compound & symmetry & system & functional & result & expt. \\
\hline
antifluorite Mg$_{2}$Si & - & under biaxial strain of +1% in the (110) plane, other dimensions fixed & PBEsol & strain energy 1.838 meV atom⁻¹; average of the two in-plane principal stresses (tension taken as positive) 1.377 GPa & - \\
CdTe & - & under biaxial strain of +2.4% in the (001) plane, other dimensions fixed & r2SCAN & calculated minimum direct energy gap 0.974 eV & unstrained CdTe (F-43m): band gap 1.44 eV (298 K) \\
cubic Ta & Im-3m, No. 229 & under 12 GPa & PET-OMAD-S (machine-learned potential) & longitudinal wave velocity of the polycrystalline aggregate 3.814 km s⁻¹; polycrystalline shear wave velocity 1.337 km s⁻¹; θ$_{D}$ from the mean sound velocity 177.3 K & Ta (Im-3m) at ambient pressure: longitudinal speed of sound 4162 m/s (isotropic, derived from tabulated elastic moduli), transverse speed of sound 2036 m/s, or 2.036 km/s (293 K), Debye temperature 256 K (polycrystal, calorimetric, T^3 term of normal-state heat capacity in 3 T) \\
tetragonal LiBGeO$_{4}$ & I-4, No. 82 & +0.8% biaxial strain parallel to (001) & PBEsol & electron effective mass 0.58 m_e & - \\
monoclinic WNbMo$_{2}$ & P2/m, No. 10 & - & LDA & calculated bandgap energy 0.00 eV & - \\
B1 SrTe & - & - & LDA & reciprocal of the direction-averaged inverse hole effective mass 0.305 m_e & - \\
trigonal CdBeSSe & P3m1, No. 156 & - & PBEsol & incompressibility 66 GPa & - \\
tetragonal SiS$_{2}$ & I-42d, No. 122 & -1.5% biaxial strain parallel to (001) & PBE & atomic volume 22.9 A^3/atom & unstrained SiS2 (I-42d): volume 21.34 Å³/atom (diffraction) \\
tetragonal GaAl$_{2}$As$_{3}$ & I-4m2, No. 119 & - & PBE+D3(BJ) & calculated bandgap energy 1.29 eV & - \\
tetragonal CsO$_{2}$ & I4/mmm, No. 139 & +2% biaxial strain parallel to (110) & r2SCAN & unit cell dimension a 4.400 Å; lattice parameter c 7.385 Å; density ρ 3.831 g/cm³; ⟨d$_{NN}$⟩ 1.896 Å; shortest bond length from O to its first coordination sphere 1.330 Å; maximum first-shell bond length around oxygen 1.330 Å & unstrained CsO2 (I4/mmm): a = 4.469, c = 7.324 Å (295 K, synchrotron X-ray powder diffraction), density 3.77 g/cm³ (292 K, pycnometry in toluene) \\
löllingite (FeAs$_{2}$) & - & [100] axis strained by +3%, remaining dimensions unchanged & GW (G0W0 from PBEsol) & calculated bandgap energy 0.35 eV & unstrained FeAs2 (marcasite/loellingite type, Pnnm): band gap 0.2 eV (300 to 550 K, thermal gap, from slope Eg/2kT, resistivity vs temperature) \\
rock-salt CaS & Fm-3m, No. 225 & -0.8% biaxial strain parallel to (111) & GW (G0W0 from LDA) & calculated bandgap energy 4.05 eV & unstrained CaS (Fm-3m): band gap 4.4 eV \\